Formula & Space group & Case & experimental value & Theory & Remark & Result \\
\hline
Mg-In-Sn compound MgIn$_{3}$Sn$_{2}$ & Cmmm, no. 65 & (010) face, 14.3 Å film & - & HISS & - & computed band gap 0.0 eV \\
YPd2Si & P63/mmc & neutral Pd interstitial, 32-atom cell & - & r²SCAN & - & density of states within about 0.4 eV of the Fermi level 0.485 states/eV per atom \\
Mg-Y-Cu compound MgYCu$_{2}$ & Fm$\bar{3}$m, no. 225 & palladium atom occupying a copper lattice site, 3.12% Pd & - & r²SCAN & - & lattice constant a 6.622 Å; mean distance from the doped site to its 8 nearest neighbours 2.880 Å; change in volume per atom 0.205 % \\
BiTaO4 & P-1 & K substituting for Bi (site 2 of 2), 1 in 4 & - & HSE06 & - & lattice constant a 5.433 Å; lattice constant b 7.989 Å; lattice constant c 7.639 Å; mean distance from the doped site to its 7 nearest neighbours 2.695 Å; change in volume per atom -1.254 % \\
Mg-Au-Ag compound Mg$_{3}$AuAg$_{2}$ & - & (101) thin film, about 9 Å thick ({310} on the underlying cubic axes), with Li for the outermost Ag & - & r²SCAN & - & work function 3.1 eV \\
yttrium indium nitride Y$_{6}$In$_{2}$N & Fm$\bar{3}$m, no. 225 & - & - & vdW-DF2 & - & density of states within about 0.2 eV of the Fermi level 0.783 states/eV per atom \\
Hf-Ti-Al compound HfTi$_{3}$Al$_{2}$ & P$\bar{3}$m1, no. 164 & - & - & HSE06 & - & density of states within about 0.4 eV of the Fermi level 0.707 states/eV per atom \\
IrPb & Cmcm & - & IrPb (P63/mmc): volume 19.21 Å³/atom (diffraction) & PET-OMAD-S (machine-learned potential) & - & volume 21 Å³/atom \\
Ta-Nb-Ni compound TaNb$_{3}$Ni$_{12}$ & Immm, no. 71 & - & - & r²SCAN & - & mean distance from Nb to its 12 nearest neighbours 2.574 Å \\
Sc2CrPt9 & P4/mmm & - & - & r²SCAN & - & lattice constant a 3.950 Å; lattice constant c 11.89 Å \\
Ru-Rh-Al compound RuRhAl$_{2}$ & Fm$\bar{3}$m, no. 225 & (110) face, 10.5 Å film & - & GGA-PBEsol & - & work function 4.8 eV \\
Nb-Cr compound Nb$_{3}$Cr & Fm$\bar{3}$m, no. 225 & (110) face, 9.0 Å film & - & HSE06 & - & computed band gap 0.0 eV \\
Ni-Cu compound NiCu$_{15}$ & P$\bar{6}$m2, no. 187 & neutral copper vacancy (site 2 of 5), 48-atom cell, Cu-rich & - & r²SCAN & - & formation energy 1.2 eV \\
V$_{3}$PO$_{7}$ & - & (11$\bar{2}$0) thin film, about 8 Å thick (on the ordered crystal's own axes), with Ti for the outermost V & - & HSE06 & - & magnetic moment 0.5 μB/atom \\
Pb$_{2}$STe & - & atomically thin sheet & - & GGA-PBEsol & doubtful: it relaxed to a cell whose proportions differ from the given one's by over 8% & ionization potential 4.2 eV \\
strontium magnesium phosphide Sr$_{3}$MgP & Pm$\bar{3}$m, no. 221 & antimony atom occupying a phosphorus lattice site, 1 in 8 & - & r2SCAN+SOC & - & density of states within about 0.4 eV of the Fermi level 0.816 states/eV per atom \\
In$_{5}$GaAs$_{3}$Sb$_{3}$ & Cm, no. 8 & neutral arsenic antisite on the indium site (site 2 of 5), 36-atom cell, from the pure elements & - & PET-MAD-S 1.6 (machine-learned potential) & - & formation energy 1.4 eV \\
lithium strontium iron nitride LiSr$_{2}$Fe$_{2}$N$_{3}$ & C2/c, no. 15 & cobalt atom occupying an iron lattice site, 1 in 8 & - & B3LYP & - & computed widest gap near the Fermi level 2.049 eV; computed gap between filled and empty levels 2.049 eV; net spin moment of the cell 1 μB; largest spin moment on one atom 2.873 μB \\
cesium aluminum telluride CsAlTe$_{2}$ & C2/c, no. 15 & - & - & MGGAC & - & hole mass (harmonic mean over directions) 1.092 m_e \\
La2Ir3RhGe4 & P-4m2 & neutral Ge vacancy (site 3 of 3), 30-atom cell, from the pure elements & - & GGA-PBEsol & - & formation energy 3.7 eV \\
YHBrI & - & neutral bromine vacancy in a sheet, 36-atom cell & - & LDA & doubtful & ionization potential 4.2 eV \\
strontium platinum gallium antimonide Sr$_{2}$Pt$_{4}$Ga$_{3}$Sb & P$\bar{4}$m2, no. 115 & - & - & r2SCAN+rVV10 & - & density of states within about 0.4 eV of the Fermi level 0.385 states/eV per atom \\
V$_{7}$SiAl$_{4}$C$_{4}$ & P$\bar{3}$m1, no. 164 & middle pair & - & r²SCAN & - & density of states within about 0.4 eV of the Fermi level 0.558 states/eV per atom; interaction energy of the pair (negative for attraction) 0.522 eV \\
Ti5In & Amm2 & (010) surface, 4.4 Å film & - & r²SCAN & - & density of states within about 0.2 eV of the Fermi level 1.352 states/eV per atom \\
barium calcium tin telluride Ba$_{2}$CaSnTe$_{4}$ & P2/m, no. 10 & - & - & r²SCAN & - & computed band gap 1.8 eV \\
zircon (ZrSiO$_{4}$) & - & scandium atom occupying a zirconium lattice site, 25% Sc & undoped ZrSiO4 (body-centred tetragonal, I41/amd): band gap 6.5 eV (approximate experimental value) & r2SCAN+D3(BJ)-ATM & - & computed widest gap near the Fermi level 5.230 eV; computed gap between filled and empty levels 0.000 eV \\
CuBS2 & I-42d & Mn substituting for B, 1 in 8 & - & PBEsol+DMFT & - & largest lasting moment of a d shell in the paramagnet 4.378 μB; largest instantaneous moment of a d shell 4.459 μB \\
HfRhPdSn & F-43m & - & - & PET-OMAD-S (machine-learned potential) & - & bulk modulus 168 GPa \\
Pb2SeTe & Pmn21 & (100) surface, 6.8 Å film & - & HSE06 & - & electron affinity 3.9 eV \\
V2WRh & P4/mmm & Co substituting for Rh, 1 in 8 & - & r²SCAN & - & lattice constant a 3.040 Å; lattice constant c 6.043 Å; mean distance from the doped site to its 8 nearest neighbours 2.616 Å; change in volume per atom -0.357 % \\
Zr-Mo-W compound Zr$_{3}$MoW & Cmcm, no. 63 & - & - & r²SCAN & - & volume 20 Å³/atom \\
lead palladium fluoride PbPdF$_{4}$ & I4/mcm, no. 140 & copper atom occupying a palladium lattice site, 1 in 4 & - & PBEsol+DMFT & doubtful: the run may have ended in a false, metastable or unconverged electronic or spin state & largest lasting moment of a d shell in the paramagnet 1.834 μB; largest instantaneous moment of a d shell 1.876 μB \\